Formula; Symmetry; System; Theory; Remark; Result; measured
Pt3La4; R-3c, no. 167; -; r2SCAN meta-GGA; -; "minimum plasma frequency over polarization directions 2.01 eV; intermediate principal plasma energy normalized to the largest 0.95; solar absorptivity of a planar surface 42 %; daylight transmittance at a film thickness of 10 nm 42 %; −ε1/ε2 at 350 nm 0.00; reflectivity at 350 nm 41 %"; -
WFeRa2O6; I4/mmm, no. 139; temperature: 300; Boltzmann equation in r²SCAN+U; -; "average frequency-normalised phonon broadening at room temperature from r2SCAN+U Boltzmann transport calculations 1.92 %; off-diagonal share of the phonon thermal conductivity at room temperature in an r2SCAN+U BTE calculation 4.84 %"; -
CdHfN2; R-3m; -; r2SCAN meta-GGA; -; K0 194 GPa; -
Ni3Ho2Si5; Ibam, no. 72; -; r2SCAN meta-GGA; 4f moments left out; net spin moment 0.00 μ_B/atom; -
PbKSb; Pnma, no. 62; -; r2SCAN meta-GGA; -; net spin moment 0.00 μ_B/atom; -
Ti4ON4(130) surface; I4/m, no. 87; -; r2SCAN meta-GGA; -; E_vac − EF 3.27 eV; -
Mo2NbHg2KTe2Se4; C2, no. 5; -; r²SCAN+rVV10; -; computed band gap 0.84 eV; -
Sb2O3Cl3; R32, no. 155; -; r²SCAN+rVV10; -; "modulus of rigidity 24 GPa; Young's modulus E 62 GPa"; -
AgCuF4; P-1; -; r²SCAN+U; -; net spin moment 0.00 μ_B/atom; -
Al2ZnNi4Ge; I4/mmm, no. 139; -; r2SCAN meta-GGA; -; E_f -0.43 eV per atom; -
Sn3Co4LaSb9; R3, no. 146; temperature: 600, bands: hse06, carriers: electrons, doping: 19; perturbation theory (r²SCAN); -; high-frequency dielectric constant used as input to AMSET 33.4; -
Ge6W8Mo3As6Te5Se2S15; P3; -; r²SCAN+rVV10; -; atomic volume 21.8 Å³ per atom; -
Sn3TiO6; R3, no. 146; -; HSE06 hybrid DFT; -; computed band gap 2.47 eV; -
Be2Cu3B6O14; P-43m, no. 215; -; r²SCAN+U; -; E_f -2.10 eV per atom; -
α-PbO2-type GeO2(011) surface; -; -; DFT (PBEsol); -; surface formation energy 1.31 J/m2; -
spinel Cr2CuTe4; -; -; r2SCAN meta-GGA; -; "ρ 6.41 g/cm^3; decomposition energy (negative if stable) -31 meV/atom; cohesive energy of the solid 3.25 eV per atom; N(EF) 0.34 per eV per atom"; density = 6.67 g/cm³ (spinel)
Ga4ZnTaHfGe; Pmm2, no. 25; -; r2SCAN meta-GGA; -; E_f -0.28 eV per atom; -
β-AlAgO2; -; -; HISS; -; "computed Eg (HISS) 3.25 eV; offset of the lowest direct gap above the band gap calculated with HISS 0.25 eV"; band gap = 2.95 eV (orthorhombic β)
BiLiS2; Pnma, no. 62; -; HSE06 hybrid DFT; -; "double refraction at 248 nm calculated from HSE06 hybrid-functional bands 0.651; index of refraction at λ = 248 nm (HSE06) 2.81"; -
hcp Re; -; -; r2SCAN meta-GGA; -; "modulus of rigidity 182 GPa; Young's modulus E 472 GPa"; shear modulus = 181 GPa (hcp), Young's modulus = 463 GPa
Tm2Au2Sn; P42/mnm; -; r2SCAN meta-GGA; -; electrical resistivity of a square nanowire 8 nm wide at room temperature (r2SCAN) 40.2 uOhm cm; -
Mg3As2Te2Se4; R-3m; -; HSE06 hybrid DFT; -; computed smallest direct gap 1.55 eV; -
Sc3Ba8Sb5O24; Pm-3m, no. 221; -; r2SCAN meta-GGA; -; net spin moment 0.00 μ_B/atom; -
In3Au2Cs; P-3m1, no. 164; spin-orbit: if heavy; Ziman's formula (on r²SCAN's electron-phonon coupling, with PBEsol's spin-orbit correction); -; (1/ρ)(dρ/dT) of the phonon-limited resistivity at room temperature in r2SCAN with any SOC correction 0.341 % per K; -
Ni4ZnO5; C2/m, no. 12; -; r²SCAN+U; -; net spin moment 0.00 μ_B/atom; -
Y2GeO5; P21/m, no. 11; temperature: 300; Boltzmann equation in PET-MAD, on a structure that the potential relaxed and DFT didn't; -; "Tr(κL)/3 at room temperature (BTE, ML interatomic potential) 8.53 W m-1 K-1; lattice thermal conductivity along the most conductive direction at room temperature from the Boltzmann transport equation with a machine-learned potential 10.38 W m-1 K-1; LTC in the most thermally resistive direction at room temperature from the phonon Boltzmann equation with MLIP force constants 5.16 W m-1 K-1; max/min LTC anisotropy at room temperature (MLIP-BTE) 2.01; Tr(κL)/3 of the isotope-pure crystal at room temperature from the phonon Boltzmann equation with an ML interatomic potential 8.55 W m-1 K-1; average phonon linewidth-to-frequency ratio at room temperature from the Boltzmann transport equation with a machine-learned interatomic potential 2.14 %"; -
WVN2; Pbcm, no. 57; -; r2SCAN meta-GGA; the magnetic order is undecided; "highest magnetic moment on any atom 1.91 μ_B; spontaneous magnetization 0.00 T"; -
Bi2Pb3Te6; C2/m, no. 12; -; r2SCAN meta-GGA; -; clamped-ion dielectric permittivity ε(∞) 26.62; -
Hf3TlS6; P-3m1, no. 164; -; r²SCAN+rVV10; -; K0 42 GPa; -
MgSc2Hf2TiN6; C2/m; -; r2SCAN meta-GGA; -; "modulus of rigidity 177 GPa; Young's modulus E 423 GPa"; -
LiInSnGeN4; Pc; -; r²SCANh; -; net spin moment 0.00 μ_B/atom; -
Ga3SrBa; Cmcm, no. 63; -; r2SCAN meta-GGA; -; "modulus of rigidity 18 GPa; Young's modulus E 45 GPa"; -